TM predicts that B3AlAsSb3 [R3m, #160] has an atomic volume of 18.9 Å^3/atom. DFT-PBEsol predicts that TaAu5 [C2/m, #12] ((001)-plane biaxial strain: -1.5%) has an atomic volume of 17.0 Å^3/atom. TM predicts that Fr2AgSbBr2Cl4 [I4/mmm, #139] has an atomic volume of 31.6 Å^3/atom. OFR2 gives ordered AlSnSe1.5S0.5 [Fmm2, #42] an atomic volume of 25.0 Å^3/atom. MACE-MPA-0 (machine-learned potential) gives Tl2PdCl3Br [Amm2] (-1.6% uniaxial strain along [001]) an atomic volume of 34.6 Å^3/atom. DFT (r2SCAN) gives Ca2Li2SeTeF2 [P4mm, #99] an atomic volume of 18.5 Å^3/atom. MACE-MPA-0 (machine-learned potential) predicts that Mg2Si2PSbAs2 [C2] has an atomic volume of 24.6 Å^3/atom. PBE0 gives MgCd2Zn4O7 [Cm, #8] ((001)-plane biaxial strain: -1%) an atomic volume of 10.6 Å^3/atom. r2SCAN+SOC gives Zr3Ti3Ge2Sb [P-62m, #189] an atomic volume of 18.9 Å^3/atom. OFR2 gives rutile IrO2 (under uniaxial strain of -1% in the [100] direction) an atomic volume of 10.7 Å^3/atom. When unstrained IrO2 (P42/mnm) is measured, the volume is 10.68 Å³/atom (diffraction). DFT (r2SCAN) predicts that ordered YHf0.5Ti1.5Ir2 [C222, #21] (under uniaxial strain of +1.6% in the [100] direction) has an atomic volume of 19.9 Å^3/atom. DFT-PBEsol predicts that MgIrZn [Amm2, #38] has an atomic volume of 14.5 Å^3/atom. AM05 predicts that ordered SrPtSi1.5Ge1.5 [C2, #5] has an atomic volume of 19.2 Å^3/atom. MS0 gives BaPbW2O6 [Fm-3m, #225] an atomic volume of 13.1 Å^3/atom. PET-MAD-S 1.6 (machine-learned potential) predicts that HfTeF2 [R3m, #160] has an atomic volume of 16.3 Å^3/atom. PET-MAD-S 1.6 (machine-learned potential) predicts that SrMgAl4 [P6/mmm, #191] (under uniaxial strain of -1% in the [11-20] direction) has an atomic volume of 22.3 Å^3/atom. DFT-PBEsol gives CSi3 [P-6m2, #187] ((0001)-plane biaxial strain: +2.25%) an atomic volume of 15.0 Å^3/atom. DFT-PBEsol predicts that YNiHgGe2 [I-4m2] (+2.25% biaxial strain in the (001) plane) has an atomic volume of 18.6 Å^3/atom. hybrid DFT (HSE06) gives GaAl2B2P5 [R3m, #160] an atomic volume of 16.7 Å^3/atom. SevenNet-l3i5 (machine-learned potential) predicts that Zr3As2O3 [Cmcm, #63] has an atomic volume of 18.9 Å^3/atom. PET-MAD-S 1.6+D3(BJ) (machine-learned potential) predicts that Sc4In2YN7 [R3m, #160] has an atomic volume of 12.0 Å^3/atom. PET-OMAD-S (machine-learned potential) predicts that ScAlRu2 [Fm-3m, #225] has an atomic volume of 14.5 Å^3/atom. hybrid DFT (HSE06) gives ordered PbSnSeS0.5Te0.5 [Cm, #8] ((001)-plane biaxial strain: +1%) an atomic volume of 29.3 Å^3/atom. vdW-DF2 gives La3Au3SbAs2H3 [R3, #146] an atomic volume of 22.0 Å^3/atom.